Formula  Symmetry  System  Theory  Result  experimental value
Ti2PbSrO6  #123  under biaxial strain of -3% in the (001) plane, other dimensions fixed  HSE06 hybrid DFT  calculated smallest direct gap 3.226 eV  -
B-tantala  -  at 2 GPa  r2SCAN+rVV10  electron effective mass 1.77 m_e  -
NdFeGaAl3  Pmma  -  DFT (PBE)  cell volume per atom 17.9 Å³/atom  -
In3BP4  #215  -  GW (G0W0@PBE)  calculated smallest direct gap 1.391 eV  -
Rb6ClBr5  #12  under biaxial strain of -1% in the (100) plane  r2SCAN meta-GGA  cell volume per atom 33.9 Å³/atom  -
cubic perovskite MoCaO3  -  at 6 GPa  PW91  DOS within ~0.2 eV of EF 0.353 states/eV per atom  -
ordered Mg0.5Cd0.5Te  #160  under biaxial strain of +1.5% in the (0001) plane  PET-OMat-S (machine-learned potential)  E_strain 3.212 meV atom⁻¹; average of the two in-plane principal stresses (tension taken as positive) 0.952 GPa  -
C15 Co2Ta  -  -  revTPSS  magnetic moment per atom 0.25 μB per atom  -
Ru3LaSi2  #191  under biaxial strain of +4.5% in the (0001) plane  DFT (PBE)  cell volume per atom 17.1 Å³/atom  unstrained Ru3LaSi2 (P63/m): volume = 16.55 Å³/atom (diffraction)
Al3GaCdZnO8  #160  under biaxial strain of -0.75% in the (0001) plane  DFT (PBEsol)  hole eff. mass (directional harmonic avg.) 0.946 m_e; E_strain 1.272 meV atom⁻¹; average of the two in-plane principal stresses (tension taken as positive) -2.670 GPa  -
Ge2Sc2S2Te3  #8  at 3 GPa  r2SCAN meta-GGA  cell volume per atom 24.7 Å³/atom  -
Sn2SiGe7C10  #5  sheared by +0.75% between the [100] and [001] axes  HSE06 hybrid DFT  calculated smallest direct gap 2.191 eV  -